How well do first-principles methods describe GdMn2Ge2 (I4/mmm)?

Lattice constant a: calculated: DFT (PBE) 3.957 Å | expt.: 4.031 Å (ThCr2Si2 type, powder, X-ray diffraction); 4.026 Å (polycrystal, 295 K, powder X-ray diffraction)
Lattice constant c: calculated: DFT (PBE) 10.89 Å | expt.: 10.881 Å (polycrystal, 295 K, powder X-ray diffraction)
Net moment: calculated: LDA (VWN) 2.175 μB/atom; DFT (PBE) 2.211 μB/atom; r2SCAN meta-GGA 0 μB/atom | expt.: 0.62 μB (saturation moment per atom, tetragonal ThCr2Si2-type, 5 K, vibrating sample magnetometry); 0.72 μB (saturation moment per atom, ThCr2Si2 type, 4.2 K, at 120 kOe)